DFT results

Calculations on MgPdGa in P-6m2 with HSE06 yield a ΔHf of -0.66 eV atom⁻¹.
Calculations on PdNiIn2 in Fm-3m with SCAN yield a ΔHf of -0.29 eV atom⁻¹.
Calculations on Cs2LuAgBr6 in Fm-3m with MACE-MPA-0 (machine-learned potential) yield a ΔHf of -1.74 eV atom⁻¹.
Calculations on SrCaNBr in P-3m1 with HSE06 (remark: doubtful: it includes the strain energy of another functional's geometry) yield a ΔHf of -1.41 eV atom⁻¹.
With LDA, we obtain for SrPbN2 in I-42d (remark: doubtful: it includes the strain energy of another functional's geometry) a ΔHf of -0.18 eV atom⁻¹.
Calculations on RuAl2 in I4/mmm with PBEsol yield a ΔHf of -0.66 eV atom⁻¹.
With r²SCAN, we obtain for MgZn2SSe2 in I-4m2 a ΔHf of -1.07 eV atom⁻¹.
Calculations on LiLa2AuO2Te2 in P-4m2 with r2SCAN+D4 yield a ΔHf of -2.30 eV atom⁻¹.
With r²SCAN, we obtain for Mo3Co2Ni in P-6m2 a ΔHf of 0.30 eV atom⁻¹.
Calculations on VNb4N5 in P-6m2 with PBEsol yield a ΔHf of -1.30 eV atom⁻¹.
With vdW-DF2, we obtain for Mg2Y3Ag in P4/mmm (remark: doubtful: it includes the strain energy of another functional's geometry) a ΔHf of -0.18 eV atom⁻¹.
Calculations on YInH6 in R-3m with HSE06 (remark: doubtful: it includes the strain energy of another functional's geometry) yield a ΔHf of 0.12 eV atom⁻¹.
Calculations on Sc2TiAlC in P4/mmm with RPA@r2SCAN yield a ΔHf of -0.62 eV atom⁻¹.
With MACE-MPA-0 (machine-learned potential), we obtain for HfSnO4 in I4_1/amd a ΔHf of -2.50 eV atom⁻¹.
Calculations on Na2AgAuSe2 in P-6m2 with MS2 (remark: doubtful: it includes the strain energy of another functional's geometry) yield a ΔHf of -0.53 eV atom⁻¹.
Calculations on NbB2 in I41/amd with PBEsol yield a ΔHf of -0.78 eV atom⁻¹. Measurements on NbB2 (P6/mmm) find a formation enthalpy of -255.9 kJ/mol (298 K, fluorine bomb calorimetry).
Calculations on Zn2Sb2O7 in C2/m with SevenNet-0 (machine-learned potential) yield a ΔHf of -1.33 eV atom⁻¹.
Calculations on Sn3Pt2S8Se2 in P3m1 with r2SCAN+D3(BJ) yield a ΔHf of -0.53 eV atom⁻¹.
Calculations on SrRuP in P4/nmm with LDA (remark: doubtful: it includes the strain energy of another functional's geometry) yield a ΔHf of -0.87 eV atom⁻¹.
With r²SCAN, we obtain for Cs2Li4PSb in Pmm2 a ΔHf of -0.67 eV atom⁻¹.
With PET-OMAD-S (machine-learned potential), we obtain for Cu4TiS4 in I-42m a ΔHf of -0.66 eV atom⁻¹.
With r²SCAN, we obtain for CaSc2ZrO6 in R-3 a ΔHf of -3.62 eV atom⁻¹.
With r²SCAN, we obtain for CoCu2SiSe4 in I-42m (remark: not the ground state) a ΔHf of -0.36 eV atom⁻¹.
Calculations on GaAlB2Sb4 in Amm2 with OFR2 yield a ΔHf of 0.20 eV atom⁻¹.
Calculations on BaSrSe2O6 in R-3 with LDA yield a ΔHf of -1.96 eV atom⁻¹.
Calculations on NaMg2InSeS3 in Cm with PET-OMAD-S (machine-learned potential) yield a ΔHf of -1.09 eV atom⁻¹.
Calculations on Zr3ZnPtNiAl3 in P-6 with SCAN+rVV10 (remark: doubtful: it includes the strain energy of another functional's geometry) yield a ΔHf of -0.90 eV atom⁻¹.
Calculations on CdNi2Si2 in I4/mmm with HSE06 (remark: doubtful: it includes the strain energy of another functional's geometry) yield a ΔHf of -0.16 eV atom⁻¹.
With RPA@r2SCAN, we obtain for TeSbBr in P3m1 a ΔHf of -0.41 eV atom⁻¹.
With HSE06, we obtain for GaN in P42/mnm a ΔHf of -0.51 eV atom⁻¹. Experiment gives GaN (P63mc) a formation enthalpy of -37.7 kcal/mol (standard heat of formation extracted from N2 equilibrium pressure curve, equilibrium N2 pressure).
With MACE-MPA-0 (machine-learned potential), we obtain for ZnCdSi2Ge2O10 in C2 a ΔHf of -2.02 eV atom⁻¹.
Calculations on Pb3Hf2TiO9 in P3m1 with PBEsol yield a ΔHf of -2.50 eV atom⁻¹.